PET-OMAD-S (machine-learned potential) gives matlockite-type BaFI an elastic constant C44 of 17.96 GPa, a Poisson's ratio (Hill average) of 0.307, a longitudinal speed of sound in a polycrystal of 2.884 km/s, a transverse speed of sound in a polycrystal of 1.521 km/s and an elastic Debye temperature of 166.8 K. In experiments on BaFI (P4/nmm), the C44 is 19.2 GPa (sound velocities). PET-MAD-S 1.6 (machine-learned potential) gives WIr2Ag (space group P4/mmm) an elastic constant C44 of 114.2 GPa, a Poisson's ratio (Hill average) of 0.304, a longitudinal speed of sound in a polycrystal of 4.130 km/s, a transverse speed of sound in a polycrystal of 2.192 km/s and an elastic Debye temperature of 293.2 K. DFT (PBEsol) gives AgAl3 (space group Pm-3m, cubic) an elastic constant C44 of 14.42 GPa, a Poisson's ratio (Hill average) of 0.382, a longitudinal speed of sound in a polycrystal of 5.069 km/s, a transverse speed of sound in a polycrystal of 2.213 km/s and an elastic Debye temperature of 292.8 K. PET-OMAD-S (machine-learned potential) predicts that TiAl2Ru3 (space group P4/mmm, tetragonal) has an elastic constant C44 of 98.13 GPa, a Poisson's ratio (Hill average) of 0.288, a longitudinal speed of sound in a polycrystal of 6.379 km/s, a transverse speed of sound in a polycrystal of 3.482 km/s and an elastic Debye temperature of 486.1 K. DFT (PBEsol) predicts that zinc blende CdS (space group F-43m, cubic) has an elastic constant C44 of 26.08 GPa, a Poisson's ratio (Hill average) of 0.370, a longitudinal speed of sound in a polycrystal of 4.185 km/s, a transverse speed of sound in a polycrystal of 1.903 km/s and an elastic Debye temperature of 218.9 K. Experiment gives CdS (P63mc) a longitudinal speed of sound of 4.25 km/s (single crystal, low temperature, resonant Brillouin scattering) and a transverse speed of sound of 1.8 km/s (300 K). Experiment gives CdS (hexagonal, P63mc) a Poisson's ratio of 0.38 (293 K, polycrystal average from single-crystal data). Experiment gives CdS (wurtzite, P63mc) a Debye temperature of 219 K (0 K). PET-OMAD-S (machine-learned potential) predicts that ScGaN2 (space group R-3m) has an elastic constant C44 of 77.63 GPa, a Poisson's ratio (Hill average) of 0.306, a longitudinal speed of sound in a polycrystal of 7.784 km/s, a transverse speed of sound in a polycrystal of 4.112 km/s and an elastic Debye temperature of 629.5 K. DFT (PBEsol) predicts that CuAu-ordered In0.5Ga0.5Sb has an elastic constant C44 of 31.50 GPa, a Poisson's ratio (Hill average) of 0.277, a Vickers hardness (empirical estimate) of 3.689 GPa, a longitudinal speed of sound in a polycrystal of 3.750 km/s, a transverse speed of sound in a polycrystal of 2.083 km/s and an elastic Debye temperature of 218.6 K. PET-OMAD-S (machine-learned potential) predicts that L10 PtZn (2.5 GPa) has an elastic constant C44 of 86.08 GPa, a Poisson's ratio (Hill average) of 0.341, a longitudinal speed of sound in a polycrystal of 4.327 km/s, a transverse speed of sound in a polycrystal of 2.125 km/s and an elastic Debye temperature of 296.4 K. DFT (PBEsol) predicts that 2H-Si0.5Ge0.5 (biaxially strained by +3.6% in the (0001) plane) has an elastic constant C44 of 42.34 GPa, an energy relative to the unstrained cell of 31.34 meV/atom, a mean in-plane stress, positive in tension of 6.120 GPa, a Poisson's ratio (Hill average) of 0.174, a longitudinal speed of sound in a polycrystal of 5.879 km/s and a transverse speed of sound in a polycrystal of 3.692 km/s. DFT (r2SCAN) gives TiNb3 (space group P4/mmm, tetragonal) an elastic constant C44 of -1.10 GPa, a Drude plasma energy (mean over directions) of 6.937 eV, a Drude plasma energy (in the basal plane) of 7.242 eV, a Drude plasma energy (along c) of 6.282 eV, a resistivity times mean free path, ρλ (mean over directions) of 4.871 10⁻¹⁶ Ω m² and a resistivity times mean free path, ρλ (in the basal plane) of 4.468 10⁻¹⁶ Ω m². PET-OMAD-S (machine-learned potential) predicts that w-AlN has an elastic constant C44 of 104.2 GPa, a Poisson's ratio (Hill average) of 0.248, a longitudinal speed of sound in a polycrystal of 10.36 km/s, a transverse speed of sound in a polycrystal of 5.999 km/s and an elastic Debye temperature of 906.3 K. Experimentally, it has a C44 of 125 GPa (wurtzite, 298 K), a Poisson's ratio of 0.24 (ceramic, 298 K, hot-pressed), a longitudinal speed of sound of 10.72 km/s (ceramic, hot pressed, 2 um grains, 1% voids), a transverse speed of sound of 6333 m/s (wurtzite) and a Debye temperature of 1150 K (298 K). DFT (PBEsol) predicts that L12 ZrIr3 (space group Pm-3m) has an elastic constant C44 of 219.9 GPa, a Poisson's ratio (Hill average) of 0.265, a longitudinal speed of sound in a polycrystal of 5.340 km/s, a transverse speed of sound in a polycrystal of 3.021 km/s and an elastic Debye temperature of 403.8 K.